Computed values

B2 nickel monoaluminide (Pm-3m) / optB86b-vdW / lattice constant a: 2.877 Å; vs observed: a = 2.91 Å (β, ordered bcc)
CaZnOS (calcium zinc oxysulfide) (P63mc) / PBE / lattice constant a: 3.775 Å / lattice constant c: 11.487 Å; vs observed: a = 3.757 Å (hexagonal)
beta-yttrium fluoride / BLYP / lattice constant a: 6.207 Å / lattice constant b: 6.979 Å / lattice constant c: 4.956 Å; vs observed: a = 6.354, b = 6.854, c = 4.395 Å (diffraction, on the paper's own axes)
LiCaAlF6 (P-31c) / MS2 / lattice constant a: 4.991 Å / lattice constant c: 9.678 Å; vs observed: a = 4.996, c = 9.636 Å (diffraction)
Cl1 O3 Pb1 V1 (Pnma) / PBE / lattice constant a: 10.621 Å / lattice constant b: 5.332 Å / lattice constant c: 7.417 Å; vs observed: a = 10.022, b = 5.288, c = 7.171 Å (single crystal, 153 K, single-crystal X-ray diffraction, on the paper's own axes)
demicheleite-(I) (bismuth sulfoiodide) (Pnma) / r2SCAN+D4 / lattice constant a: 8.653 Å / lattice constant b: 4.181 Å / lattice constant c: 10.430 Å; vs observed: a = 8.46, b = 4.14, c = 10.15 Å (diffraction, on the paper's own axes)
NdGaO3 (neodymium gallate) (Pnma) / r2SCAN / lattice constant a: 5.516 Å / lattice constant b: 7.721 Å / lattice constant c: 5.433 Å; vs observed: a = 3.841 Å (perovskite, pseudocubic lattice parameter, on the paper's own axes)
KIn(TeO3)2 (Pnma) / PBE / lattice constant a: 13.576 Å / lattice constant b: 5.908 Å / lattice constant c: 8.713 Å; vs observed: a = 13.304, b = 5.834, c = 8.251 Å (298 K, diffraction, on the paper's own axes)
fluorite-type AuIn2 / LDA / lattice constant a: 6.466 Å; vs observed: a = 6.502 Å (fluorite)
double perovskite Sr2CaWO6 (P21/c) / RPBE / lattice constant a: 5.857 Å / lattice constant b: 5.995 Å / lattice constant c: 10.217 Å / cell angle β: 125.20 degrees; vs observed: a = 5.77, b = 5.854 Å (powder X-ray diffraction, on the paper's own axes)
rock-salt LaTe (Fm-3m) / vdW-DF2 / lattice constant a: 6.687 Å; vs observed: a = 6.436 Å (diffraction)
C15 LaRu2 (Fd-3m) / r2SCAN+D3 / lattice constant a: 7.640 Å; vs observed: a = 7.702 Å (cubic Laves phase, MgCu2 type)
Os (osmium) (P63/mmc) / B3LYP / lattice constant a: 2.767 Å / lattice constant c: 4.336 Å; vs observed: a = 2.735, c = 4.318 Å (hcp)
tugarinovite (molybdenum dioxide) / rev-vdW-DF2 / lattice constant a: 5.555 Å / lattice constant b: 4.882 Å / lattice constant c: 5.645 Å / cell angle β: 120.09 degrees; vs observed: a = 4.86, c = 2.79 Å (distorted rutile, rutile-type subcell of distorted form, on the paper's own axes)
CaAl4O7 (calcium dialuminate) (C2/c) / revPBE / lattice constant a: 13.066 Å / lattice constant b: 9.021 Å / lattice constant c: 5.531 Å / cell angle β: 106.08 degrees; vs observed: a = 12.886, b = 8.883, c = 5.442 Å (295 K, powder X-ray diffraction, on the paper's own axes)
CdSb-type zinc monoantimonide / r2SCAN / lattice constant a: 6.220 Å / lattice constant b: 7.729 Å / lattice constant c: 8.138 Å; vs observed: a = 6.218, b = 7.741, c = 8.115 Å (diffraction, on the paper's own axes)
orthorhombic nickel monosilicide (Pnma) / HSEsol / lattice constant a: 5.057 Å / lattice constant b: 3.340 Å / lattice constant c: 5.458 Å; vs observed: a = 5.178, b = 3.331 Å (orthorhombic Pnma, Pnma setting, powder XRD, on the paper's own axes)
eta-AuSn4 (Ccce) / r2SCAN / lattice constant a: 6.550 Å / lattice constant b: 11.928 Å / lattice constant c: 6.540 Å; vs observed: a = 6.547, b = 11.757, c = 6.496 Å (X-ray diffraction, on the paper's own axes)
K3NaSn3Se8 (P4/nbm) / rVV10 / lattice constant a: 8.170 Å / lattice constant c: 13.885 Å
α-quartz GeO2 (P3121) / PBE0 / lattice constant a: 5.064 Å / lattice constant c: 5.698 Å; vs observed: a = 4.972, c = 5.684 Å (trigonal, C8 type)
B3 beryllium selenide / rVV10 / lattice constant a: 5.207 Å; vs observed: a = 5.11 Å (zincblende)
MgCu2 (Fd-3m) / r2SCAN0 / lattice constant a: 7.011 Å; vs observed: a = 7.066 Å (cubic fcc)
Bi1 Cs1 Ge1 S4 (P21/c) / RPBE / lattice constant a: 6.947 Å / lattice constant b: 7.576 Å / lattice constant c: 20.187 Å / cell angle β: 111.90 degrees
Mn3Si (Fm-3m) / HSEsol / lattice constant a: 6.089 Å; vs observed: a = 5.722 Å (BiF3 type, superstructure cell)
hexagonal Laves phase TaFe2 / RPBE / lattice constant a: 4.824 Å / lattice constant c: 7.952 Å; vs observed: a = 4.81, c = 7.85 Å (hexagonal)
HgF (I4/mmm) / OFR2 / lattice constant a: 3.654 Å / lattice constant c: 10.920 Å; vs observed: a = 3.66, c = 10.9 Å (calomel type (D3_1))
C15 HfV2 (Fd-3m) / vdW-DF2 / lattice constant a: 7.430 Å; vs observed: a = 7.4 Å (C15 Laves, 298 K)
In1 Rb1 S2 (C2/c) / vdW-DF3-opt2 / lattice constant a: 11.082 Å / lattice constant b: 11.082 Å / lattice constant c: 15.582 Å / cell angle β: 100.28 degrees; vs observed: a = 11.065, b = 11.064, c = 15.58 Å (single crystal, 153 K, single-crystal X-ray diffraction, on the paper's own axes)
C11b Hf2Cu / revPBE / lattice constant a: 3.200 Å / lattice constant c: 11.280 Å; vs observed: a = 3.17, c = 11.133 Å (MoSi2 type)
Ge3 Mo5 (P63/mcm) / revPBE+D3 / lattice constant a: 7.343 Å / lattice constant c: 5.056 Å
forsterite (magnesium orthosilicate) / PBE+D3 / lattice constant a: 10.198 Å / lattice constant b: 5.988 Å / lattice constant c: 4.769 Å; vs observed: a = 4.756, b = 10.198, c = 5.983 Å (olivine, single crystal, 300 K, single-crystal X-ray diffraction, on the paper's own axes)
Ba1 Ga2 Ge2 O8 (P21/c) / HSE06 / lattice constant a: 8.797 Å / lattice constant b: 9.971 Å / lattice constant c: 9.425 Å / cell angle β: 90.41 degrees